nickel tantalate [P4<sub>2</sub>/mnm], cobalt replacing nickel, 1 in 4
functional: r²SCAN
theoretical widest band gap in the vicinity of the Fermi level: 1.647 eV
theoretical energy gap between occupied and unoccupied states: 1.647 eV

stannite Cu<sub>2</sub>HgGeS<sub>4</sub>, oxygen replacing sulfur, 1 in 16
functional: PBEsol+U+D3(BJ)
theoretical widest band gap in the vicinity of the Fermi level: 0.269 eV
theoretical energy gap between occupied and unoccupied states: 0.269 eV
lab value: undoped Cu2HgGeS4 (high-temperature orthorhombic, Pmn21): band gap = 1.6 eV

NaCN<sub>4</sub>H<sub>3</sub>O [Pmma], boron replacing carbon, 1 in 4
functional: HSEsol
theoretical widest band gap in the vicinity of the Fermi level: 3.007 eV
theoretical energy gap between occupied and unoccupied states: 1.769 eV
total spin magnetic moment of the cell: 1 Bohr magnetons
max. atomic spin moment m<sub>s</sub>: 0.149 Bohr magnetons

MgSb<sub>4</sub>Te<sub>7</sub> [P-3m1], neutral antimony vacancy (site 1 of 2), 48-atom cell
functional: PBEsol+D3(BJ)
theoretical widest band gap in the vicinity of the Fermi level: 0.306 eV
theoretical energy gap between occupied and unoccupied states: 0.000 eV

Ta<sub>2</sub>VO<sub>6</sub> [C2/m]
functional: TPSSh
theoretical widest band gap in the vicinity of the Fermi level: 1.717 eV
theoretical energy gap between occupied and unoccupied states: 1.717 eV
max. atomic spin moment m<sub>s</sub>: 2.641 Bohr magnetons

TlBi<sub>2</sub>Cl<sub>7</sub> [P-1], neutral thallium vacancy, 40-atom cell
functional: HSE
theoretical widest band gap in the vicinity of the Fermi level: 2.507 eV
theoretical energy gap between occupied and unoccupied states: 1.046 eV
total spin magnetic moment of the cell: 1 Bohr magnetons
max. atomic spin moment m<sub>s</sub>: 0.305 Bohr magnetons

ReOCl<sub>4</sub> [I4], phosphorus replacing oxygen, 1 in 5
functional: GW (G0W0@r²SCAN)
theoretical widest band gap in the vicinity of the Fermi level: 2.476 eV
theoretical energy gap between occupied and unoccupied states: 2.476 eV

TiSi<sub>3</sub>C<sub>4</sub> [Amm2]
functional: DFT-LDA
theoretical widest band gap in the vicinity of the Fermi level: 1.385 eV
theoretical energy gap between occupied and unoccupied states: 1.385 eV

Zr<sub>3</sub>GeO<sub>8</sub> [I-42m], iron replacing germanium, 1 in 4
functional: HSE
theoretical widest band gap in the vicinity of the Fermi level: 2.213 eV
theoretical energy gap between occupied and unoccupied states: 2.213 eV
total spin magnetic moment of the cell: 4 Bohr magnetons
max. atomic spin moment m<sub>s</sub>: 3.341 Bohr magnetons

Mo<sub>2</sub>S<sub>2</sub>SeTe, isolated sheet
functional: HISS
theoretical widest band gap in the vicinity of the Fermi level: 2.010 eV
theoretical energy gap between occupied and unoccupied states: 2.010 eV

NaCuZrTe<sub>3</sub> [Pnma], antimony replacing tellurium (next to 2 Na and 3 Zr), 1 in 24
functional: HSE
theoretical widest band gap in the vicinity of the Fermi level: 0.233 eV
theoretical energy gap between occupied and unoccupied states: 0.000 eV

cadmoselite (cadmium selenide), manganese replacing cadmium, 1 in 18
functional: HSE
theoretical widest band gap in the vicinity of the Fermi level: 1.518 eV
theoretical energy gap between occupied and unoccupied states: 1.518 eV
total spin magnetic moment of the cell: 5 Bohr magnetons
max. atomic spin moment m<sub>s</sub>: 4.567 Bohr magnetons
lab value: undoped CdSe (hexagonal, P63mc): band gap = 1.7 eV

CdZnO<sub>2</sub> [Cm]
functional: HSE
theoretical widest band gap in the vicinity of the Fermi level: 1.529 eV
theoretical energy gap between occupied and unoccupied states: 1.529 eV

AlPO4 [Cmcm], Ge substituting for P, 1 in 8
functional: DD-r²SCANH
theoretical widest band gap in the vicinity of the Fermi level: 6.120 eV
total spin magnetic moment of the cell: 1 Bohr magnetons
max. atomic spin moment m<sub>s</sub>: 0.391 Bohr magnetons
lab value: undoped AlPO4 (phase not stated): optical gap = 8.1 eV

TiSn<sub>3</sub>S<sub>2</sub>Se<sub>6</sub> [P3m1], scandium replacing titanium, 1 in 4
functional: HSE06+D3(BJ)
theoretical widest band gap in the vicinity of the Fermi level: 0.721 eV
theoretical energy gap between occupied and unoccupied states: 0.000 eV

Cd<sub>5</sub>ZnTe<sub>6</sub> [R3], antimony replacing tellurium (site 3 of 4), 1 in 12
functional: HSE
remark: doubtful
theoretical widest band gap in the vicinity of the Fermi level: 1.300 eV
total spin magnetic moment of the cell: 0.000 Bohr magnetons
max. atomic spin moment m<sub>s</sub>: 0.000 Bohr magnetons

MgCdTe<sub>2</sub> [R3m], indium replacing magnesium (site 1 of 2), 1 in 8
functional: optPBE-vdW
theoretical widest band gap in the vicinity of the Fermi level: 0.714 eV
theoretical energy gap between occupied and unoccupied states: 0.000 eV

ScIn<sub>6</sub>AlN<sub>8</sub> [C2/m], neutral indium vacancy (site 1 of 3), 32-atom cell
functional: HSE
theoretical widest band gap in the vicinity of the Fermi level: 0.520 eV
theoretical energy gap between occupied and unoccupied states: 0.000 eV
total spin magnetic moment of the cell: 3 Bohr magnetons
max. atomic spin moment m<sub>s</sub>: 0.503 Bohr magnetons

MgCd<sub>5</sub>S<sub>6</sub> [R3], zinc replacing cadmium (site 3 of 3), 1 in 20
functional: r²SCAN+D3(BJ)
theoretical widest band gap in the vicinity of the Fermi level: 2.044 eV
theoretical energy gap between occupied and unoccupied states: 2.044 eV

GeTe, sheet
functional: HSE
theoretical widest band gap in the vicinity of the Fermi level: 1.794 eV
theoretical energy gap between occupied and unoccupied states: 1.794 eV

Ba<sub>4</sub>N<sub>2</sub>FBr [R-3m], arsenic replacing nitrogen, 1 in 8
functional: HSE
theoretical widest band gap in the vicinity of the Fermi level: 1.824 eV
theoretical energy gap between occupied and unoccupied states: 1.824 eV

Li2B4O7 [I41cd], As substituting for O (site 3 of 4), 1 in 28
functional: DFT-LDA
theoretical widest band gap in the vicinity of the Fermi level: 2.903 eV
theoretical energy gap between occupied and unoccupied states: 0.664 eV
lab value: undoped Li2B4O7 (I41cd): optical gap = 7.3 eV (absorption edge)

CsNa2SbSe4 [I-42m]
functional: HSE
theoretical widest band gap in the vicinity of the Fermi level: 2.712 eV
theoretical energy gap between occupied and unoccupied states: 2.712 eV

Al<sub>6</sub>N<sub>5</sub>P [P31m], neutral nitrogen vacancy (site 2 of 2), 36-atom cell
functional: HSE
theoretical widest band gap in the vicinity of the Fermi level: 1.999 eV
theoretical energy gap between occupied and unoccupied states: 0.763 eV
total spin magnetic moment of the cell: 1 Bohr magnetons
max. atomic spin moment m<sub>s</sub>: 0.080 Bohr magnetons

Al3B2As5 [I-4m2], neutral Al vacancy (site 1 of 2), 50-atom cell
functional: r²SCAN+D3(BJ)
theoretical widest band gap in the vicinity of the Fermi level: 0.232 eV
theoretical energy gap between occupied and unoccupied states: 0.000 eV

Ga<sub>4</sub>As<sub>3</sub>Bi [C2], zinc replacing gallium (next to 2 As and 2 Bi), 1 in 24
functional: CAM-B3LYP
remark: doubtful
theoretical widest band gap in the vicinity of the Fermi level: 1.587 eV
theoretical energy gap between occupied and unoccupied states: 1.587 eV

BaBiO3 [R3], Sb substituting for Bi (site 2 of 2), 1 in 8
functional: DD-r²SCANH
theoretical widest band gap in the vicinity of the Fermi level: 3.489 eV
theoretical energy gap between occupied and unoccupied states: 3.489 eV

cesium strontium fluoride [Pm-3m], chlorine replacing fluorine, 1 in 21
functional: RS-DDH
theoretical widest band gap in the vicinity of the Fermi level: 9.889 eV
theoretical energy gap between occupied and unoccupied states: 9.889 eV

zirconium trisulfide [P2<sub>1</sub>/m]
functional: GW (G0W0@r²SCAN)
theoretical widest band gap in the vicinity of the Fermi level: 2.150 eV
theoretical energy gap between occupied and unoccupied states: 2.150 eV
lab value: band gap = 1.91 eV

K<sub>2</sub>CaMgAs<sub>2</sub> [P-4m2], selenium replacing arsenic, 1 in 8
functional: GGA-PBEsol
theoretical widest band gap in the vicinity of the Fermi level: 1.032 eV
theoretical energy gap between occupied and unoccupied states: 0.000 eV

cesium uranyl tetrachloride [C2/m], neutral oxygen vacancy, 36-atom cell
functional: HSE
theoretical widest band gap in the vicinity of the Fermi level: 2.614 eV
theoretical energy gap between occupied and unoccupied states: 0.947 eV
total spin magnetic moment of the cell: 2 Bohr magnetons
max. atomic spin moment m<sub>s</sub>: 1.382 Bohr magnetons

CdHg<sub>2</sub>ZnTe<sub>4</sub> [P-4m2]
functional: HSE
theoretical widest band gap in the vicinity of the Fermi level: 0.771 eV
theoretical energy gap between occupied and unoccupied states: 0.771 eV